Computed values

At the r²SCAN level, GaPd₅Zr (P4/mmm, No. 123) (uniaxial strain ε = -1% along [001]) shows a lattice parameter along the a axis of 4.034 angstrom, a c of 6.907 angstrom, a density ρ of 10.24 g/cm^3, an average nearest-neighbor distance of 2.598 angstrom, a shortest Ga–neighbor distance in the first coordination shell of 2.514 angstrom and a maximum first-shell bond length around gallium of 2.514 angstrom.
At the r²SCAN level, PbTe₂ (Pa3̄, No. 205) shows a lattice parameter along the a axis of 7.743 angstrom, a density ρ of 6.616 g/cm^3 and an average nearest-neighbor distance of 2.932 angstrom.
At the HSE level, ordered CuZn₀.₅Cd₀.₅GaS₃ (P1, No. 1) shows a lattice parameter along the a axis of 6.664 angstrom, a b-axis lattice constant of 6.664 angstrom, a c of 6.686 angstrom, a density ρ of 4.374 g/cm^3, an average nearest-neighbor distance of 2.304 angstrom and a shortest Cd–neighbor distance in the first coordination shell of 2.478 angstrom.
According to GGA-PBEsol, orthorhombic CrB has a lattice parameter along the a axis of 2.892 angstrom, a b-axis lattice constant of 7.774 angstrom, a c of 2.894 angstrom, a density ρ of 6.411 g/cm^3 and an average nearest-neighbor distance of 1.953 angstrom. In the lab, CrB (Cmcm) shows a = 2.967, b = 7.868, c = 2.931 Å (Guinier-Hägg X-ray diffraction, on the paper's own axes) and a density of 6.17 g/cm³ (orthorhombic).
According to r²SCAN, Bi₃Sn₂Au₆Sb (Amm2, No. 38) has a lattice parameter along the a axis of 5.791 angstrom, a b-axis lattice constant of 5.786 angstrom, a c of 17.50 angstrom, a density ρ of 12.28 g/cm^3, an average nearest-neighbor distance of 2.854 angstrom and a shortest Bi–neighbor distance in the first coordination shell of 2.865 angstrom.
At the r²SCAN level, VTlAgF₆ (F4̄3m, No. 216) (-1.5% isotropic strain within the (111) plane) shows a lattice parameter along the a axis of 8.498 angstrom, a density ρ of 5.170 g/cm^3, an average nearest-neighbor distance of 2.039 angstrom, a shortest V–neighbor distance in the first coordination shell of 1.852 angstrom, a maximum first-shell bond length around vanadium of 1.859 angstrom and a lattice strain perpendicular to the (111) planes of 2.545 %.
According to r²SCAN, TlSe-type InGaSe2 (I4/mcm) (at 0.5 GPa) has a lattice parameter along the a axis of 8.066 angstrom, a c of 6.308 angstrom, a density ρ of 5.543 g/cm^3, an average nearest-neighbor distance of 2.611 angstrom, a shortest Se–neighbor distance in the first coordination shell of 2.430 angstrom and a maximum first-shell bond length around selenium of 2.430 angstrom. In the lab, InGaSe2 (I4/mcm) at ambient pressure shows a = 8.051, c = 6.317 Å (X-ray diffraction).
According to GGA-PBEsol, Y2Co4SiGe (Amm2) (no spin) has a lattice parameter along the a axis of 3.804 angstrom, a b-axis lattice constant of 3.884 angstrom, a c of 16.48 angstrom, a density ρ of 7.013 g/cm^3 and an average nearest-neighbor distance of 2.412 angstrom.
At the HSE level, In₂CaO₄ (Fd3̄m, No. 227) shows a lattice parameter along the a axis of 9.283 angstrom, a density ρ of 5.542 g/cm^3 and an average nearest-neighbor distance of 2.202 angstrom.
At the r²SCAN level, InZn₂Ba₂ (C2/c, No. 15) (remark: doubtful: two programs disagree under PBEsol) shows a lattice parameter along the a axis of 10.83 angstrom, a c of 8.980 angstrom and an average In-site bond length (4 nearest neighbors) of 2.985 angstrom.
At the r²SCAN level, Ni₅Pd₂Co₅ (C2/m, No. 12) (-2% isotropic strain within the (010) plane) shows a lattice parameter along the a axis of 10.31 angstrom, a b-axis lattice constant of 3.717 angstrom, a c of 7.844 angstrom, a density ρ of 9.858 g/cm^3, an average nearest-neighbor distance of 2.399 angstrom and a shortest Ni–neighbor distance in the first coordination shell of 2.355 angstrom.
According to r²SCAN, GaTi₃C (Pm3̄m, No. 221) has a lattice parameter along the a axis of 4.146 angstrom, a density ρ of 5.250 g/cm^3 and an average nearest-neighbor distance of 2.245 angstrom.
According to r²SCAN, Cu₂AgAsTe₄ (I4̄2m, No. 121) has a lattice parameter along the a axis of 6.159 angstrom, a c of 11.81 angstrom, a density ρ of 6.081 g/cm^3 and an average nearest-neighbor distance of 2.593 angstrom.
According to GGA-PBEsol, Co4Cu3Al (Cm) has a lattice parameter along the a axis of 8.269 angstrom, a b-axis lattice constant of 2.537 angstrom, a c of 8.603 angstrom, a density ρ of 8.505 g/cm^3, an average nearest-neighbor distance of 2.448 angstrom and a conventional unit cell angle β of 101.3 deg.
At the r²SCAN level, Al₃CuNiPdY₃ (P6̄, No. 174) shows a lattice parameter along the a axis of 7.011 angstrom, a c of 4.019 angstrom, a density ρ of 5.594 g/cm^3 and an average nearest-neighbor distance of 2.715 angstrom.
At the r2SCAN+rVV10 level, AlBN₂ (Pmma, No. 51) shows a lattice parameter along the a axis of 6.767 angstrom, a b-axis lattice constant of 2.743 angstrom, a c of 4.988 angstrom, a density ρ of 2.360 g/cm^3 and an average nearest-neighbor distance of 1.535 angstrom.